{"compound": "F₃NaNi", "space_group": "Pm3̄m", "method": "r2SCAN+U", "mean atomic volume [Å^3/atom]": 12.2, "experiment": "F3NaNi (Pnma): volume = 11.42 Å³/atom (diffraction)"}
{"compound": "CuS₆TaW₂", "space_group": "P6₃/mcm", "method": "DFT (PBE)", "mean atomic volume [Å^3/atom]": 17.4}
{"compound": "Fe₃MgO₆", "space_group": "R3", "method": "r2SCAN meta-GGA", "E_f [eV per atom]": -1.84}
{"compound": "VMn2Sb3", "space_group": "P63/mcm", "method": "r2SCAN meta-GGA", "density [g cm⁻³]": 6.69, "ΔE vs. competing phases [meV atom⁻¹]": 21, "E_coh per atom [eV per atom]": 3.35, "N(EF) [per eV per atom]": 0.36}
{"compound": "Li₃N₅W₃", "space_group": "R3m", "method": "r2SCAN meta-GGA", "mean atomic volume [Å^3/atom]": 9.3}
{"compound": "PbEuCl4", "space_group": "P4/mmm", "method": "r2SCAN meta-GGA", "largest atom-resolved magnetic moment [μ_B]": 6.90, "saturation magnetic polarisation Js [T]": 0.48, "FM stabilisation energy against the most favourable competing order [meV per magnetic atom]": 0.0}
{"compound": "α-quartz BeF₂ (011̄2) surface", "space_group": "P3₁21", "method": "r2SCAN meta-GGA", "γ_surf [J/m2]": 0.84}
{"compound": "BeI₄Mg", "space_group": "I4₁/a", "method": "r2SCAN+rVV10", "mean atomic volume [Å^3/atom]": 35.8}
{"compound": "BaInAlTe4", "space_group": "I-4", "method": "a learned potential, which relaxed it where DFT didn't", "average atomic volume at the MLIP-relaxed geometry [Å^3/atom]": 35.85, "MLFF formation energy at the MLFF-optimized geometry [eV per atom]": -0.960, "ML-potential energy above competing phases at the potential's own optimised structure [meV atom⁻¹]": 58}
{"compound": "Mg2NBr", "space_group": "R-3m", "method": "HSE06 hybrid DFT", "calculated band-gap energy [eV]": 3.35}
{"compound": "Na₂Ni₃O₈Ru", "space_group": "P1̄", "method": "r2SCAN+U", "density [g cm⁻³]": 4.61}
{"compound": "Ac3Pt5Si", "space_group": "P-62m", "method": "r2SCAN meta-GGA", "density [g cm⁻³]": 12.86, "ΔE vs. competing phases [meV atom⁻¹]": 21, "E_coh per atom [eV per atom]": 6.03, "N(EF) [per eV per atom]": 0.69}